Simulation summary

Compound	Space group	System	Method	Remark	Result	observed
Nb2ScLuO8	Cm	cell parameters taken from LuAlNb2O8	HSE06 hybrid DFT	-	computed min. direct gap 5.427 eV	-
AgZnAsO4	I-4	-	MACE-MPA-0 (machine-learned potential)	without LO-TO splitting	highest Γ-point phonon frequency 782 cm^-1	-
AlN	P42/mnm	-	HLE16	-	computed energy gap 4.8 eV	AlN (phase not stated): band gap = 6.2 eV (extrapolated to 0 K, Varshni fit)
ZnSn2PbS4	Cm	(100) biaxial strain, ε = -1.5%	HSE06 hybrid DFT	-	atomic volume 25 Å³/atom	-
caesium hexafluoroosmate(V) (CsOsF6)	R-3	under uniaxial strain of -1.5% in the [1-100] direction	HSE06 hybrid DFT	-	unit-cell parameter c 8.285 Å; mass per unit volume 4.660 g cm⁻³; mean distance to the closest neighbouring atom 2.038 Å; largest Cs–ligand distance in the first coordination shell 3.403 Å; mean lateral strain ε_lat 0.215 %	unstrained CsOsF6 (R-3): c = 8.12 Å (powder XRD)
Cu2NiBa	R3m	-	DFT (PBEsol)	-	K_0 65 GPa	-
Al2In3Ta3	P-62m	-	DFT (PBEsol)	without LO-TO splitting	highest Γ-point phonon frequency 331 cm^-1	-
MgCa5	P-6m2	-	r2SCAN meta-GGA	-	lattice constant a 3.876 Å; unit-cell parameter c 18.47 Å; mass per unit volume 1.552 g cm⁻³; mean distance to the closest neighbouring atom 3.698 Å	-
Cs3PS3	R3m	under uniaxial strain of -1.5% in the [1-100] direction	HSE06 hybrid DFT	-	computed energy gap 3.3 eV	-
Al4NP2Sb	P-4m2	-	HSE06 hybrid DFT	-	lowest zone-center optical phonon frequency (negative if imaginary) 69.93 cm^-1	-
Zn4MoTi	F-43m	-	SevenNet-0 (machine-learned potential)	without LO-TO splitting	highest Γ-point phonon frequency 321 cm^-1	-
AlSc3O6	P-3m1	-	DFT (PBEsol)	-	effective mass of electrons 0.78 m_e	-